First-principles data

## cubic GeTe [Fm-3m], +1.5% biaxial strain in the (001) plane
GGA-PBEsol results
remark: doubtful
energy relative to the unstrained cell: 5.677 meV/atom

## Hg5Se4Te [I-4m2], ε_[001] = +2%, uniaxial
GGA-PBEsol results
lattice constant a: 4.377 Å
lattice constant c: 31.36 Å
density: 7.996 g/cm³
mean distance to the nearest neighbour: 2.680 Å
shortest distance from Te to its first shell of neighbours: 2.793 Å
longest distance from Te to its first shell of neighbours: 2.793 Å

## ZrTiGe2Si2 [C2], +3% biaxial strain in the (001) plane, other dimensions held
r²SCAN results
mean distance to the nearest neighbour: 2.664 Å
shortest distance from Si to its first shell of neighbours: 2.651 Å
longest distance from Si to its first shell of neighbours: 3.432 Å

## trirutile cobalt(II) antimonate
GGA-PBEsol results
net magnetic moment: 0.34 μB per atom

## AlGa4In3As8 [Pm]
r²SCAN results
volume: 24.8 Å³ per atom

## BiF3 [Pnma], -1.5% biaxial strain in the (001) plane
GGA-PBE results
energy relative to the unstrained cell: 2.860 meV/atom
mean in-plane stress, positive in tension: -1.872 GPa

## Ga2AgCo [Amm2]
GGA-PBE results
density of states within about 0.2 eV of the Fermi level: 0.499 states/eV per atom
mean Fermi velocity: 5.225 10⁵ m/s

## Pb2KCsCl6 [P4/mmm]
GGA-PBEsol results
volume: 35.2 Å³ per atom

## magnesium metasilicate [Cm], at 2.5 gigapascals
MACE-MPA-0 (machine-learned potential) results
volume: 9.9 Å³ per atom
measured: MgSiO3 (Pbca) at ambient pressure: volume 10.43 Å³/atom (diffraction)

## SnHfSi2O8 [I-4m2]
MS2 results
mean electron effective mass: 0.41 electron masses

## SiGe2C [P-4m2], +1.5% uniaxial strain along [100]
PET-MAD-S 1.6 (machine-learned potential) results
remark: without LO-TO splitting
highest zone-center phonon frequency: 579 cm⁻¹

## SiSn [Fmmm], -3.6% biaxial strain in the (010) plane
PET-OMat-S (machine-learned potential) results
remark: without LO-TO splitting
highest zone-center phonon frequency: 446 cm⁻¹

## Ti2GeSiO8 [C2/m]
GGA-PBEsol results
formation energy: -2.70 eV per atom

## SnWO5 [Pm], +1.2% uniaxial strain along [100]
GGA-PBEsol results
volume: 13.7 Å³ per atom

## CuKH3 [I4/mcm], ε_[110] = +2.4%, uniaxial
WC results
remark: doubtful: it relaxed to a cell whose proportions differ from the given one's by over 8%
theoretical smallest direct gap: 0.524 eV

## Ga3PAs2 [Cm]
GFN1-xTB (tight binding) results
remark: without LO-TO splitting
highest zone-center phonon frequency: 313 cm⁻¹

## MoW3O12 [P4/mmm], at 6 gigapascals
LDA results
lattice constant a: 7.514 Å
lattice constant c: 3.758 Å
density: 6.570 g/cm³
mean distance to the nearest neighbour: 1.877 Å
shortest distance from Mo to its first shell of neighbours: 1.872 Å
longest distance from Mo to its first shell of neighbours: 1.879 Å

## Sc4InGaN6 [Pm]
r²SCAN results
mean electronic relative permittivity: 8.355

## In8TeSSe6 [R3m]
PET-OMat-S+D3(BJ) (machine-learned potential) results
volume: 29.7 Å³ per atom

## Au5Sn [R32]
PET-OMat-S (machine-learned potential) results
volume: 18.9 Å³ per atom
measured: volume 17.88 Å³/atom (diffraction)

## palladium [Fm-3m]
GGA-PBE results
density of states within about 0.2 eV of the Fermi level: 2.248 states/eV per atom
mean Fermi velocity: 2.745 10⁵ m/s

## Ca6BiSiN2 [Fm-3m]
r²SCAN results
remark: without LO-TO splitting
highest zone-center phonon frequency: 418 cm⁻¹

## In6Ga6TeS2Se9 [P31m], +2.4% biaxial strain in the (0001) plane
PBE+D3(BJ) results
strain normal to the (0001) plane: -1.373 %

## ScBiSnSe4, sheet
GGA-PBE results
remark: doubtful
electron affinity: 5.12 eV

## YSc2AlN4 [P2/m]
LDA results
shear modulus (Hill average): 144.9 GPa
Young's modulus (Hill average): 354.3 GPa
Poisson's ratio (Hill average): 0.223
longitudinal speed of sound in a polycrystal: 9.131 km/s
transverse speed of sound in a polycrystal: 5.452 km/s
elastic Debye temperature: 804.1 K

## Sn3In5Cu3Sb [Amm2]
GGA-PBEsol results
density: 7.384 g/cm³
mean distance to the nearest neighbour: 2.729 Å
lattice constant a: 4.480 Å
lattice constant b: 9.291 Å
lattice constant c: 13.43 Å
mean distance from the Cu site to its 8 nearest neighbours: 2.762 Å

## SnCl4 [P2/c], +0.8% biaxial strain in the (001) plane
r2SCAN+D3(BJ) results
energy relative to the unstrained cell: 0.011 meV/atom
mean in-plane stress, positive in tension: 0.191 GPa

## titanium monosulphide [P-6m2]
GFN1-xTB (tight binding) results
volume: 15.7 Å³ per atom
measured: TiS (R-3m): volume 14.86 Å³/atom (diffraction)

## β-trisilicon tetranitride [P6_3/m]
r2SCAN+D4 results
theoretical smallest direct gap: 5.220 eV
measured: Si3N4 (Fd-3m): band gap 5.05 eV

## Mn4H5 [P-42m]
PET-OMat-S (machine-learned potential) results
remark: without LO-TO splitting
highest zone-center phonon frequency: 1252 cm⁻¹

## antimony sesquioxide [Fd-3m], (001) biaxial strain, ε = +0.5%
rev-vdW-DF2 results
energy relative to the unstrained cell: 0.029 meV/atom
mean in-plane stress, positive in tension: 0.249 GPa

## Ge3Si13 [Cm], ε_[100] = -2%, uniaxial
SevenNet-0 (machine-learned potential) results
volume: 20.7 Å³ per atom